Computed values

MnAl2Ge, (001)-oriented film, about 8 Å thick (on the ordered crystal's own axes), with Tl for the outermost Al by MS1 => magnetization M 0.66 μ_B/atom
Cd3ZnS2Te2 (P3m1), (11-20) surface, 6.4 Å film by GGA-PBEsol => E_vac − E_CBM 3.85 eV
Pt2NiPdAu2Ga2 (P4mm, No. 99) by r²SCAN+rVV10 (remark: doubtful: it includes the strain energy of another functional's geometry) => alloy formation enthalpy from the P4mm parent compounds PtPdAuGa and PtNiAuGa 18.35 meV/atom
cubic potassium tantalate by DFT-LDA => polycrystalline shear modulus in the Voigt-Reuss-Hill approximation 139.3 GPa, E_VRH 346.1 GPa, elastic stiffness constant C11 507.5 GPa, elastic stiffness constant C12 82.28 GPa, elastic stiffness constant C44 104.3 GPa, Poisson's ratio (Voigt–Reuss–Hill average) 0.242; vs lab value: shear modulus 124 GPa, Young's modulus 316 GPa, C11 393.6 GPa, C12 102.7 GPa (cubic perovskite, single crystal, Brillouin scattering), C44 109 GPa (cubic, single crystal, 298 K), Poisson's ratio 0.27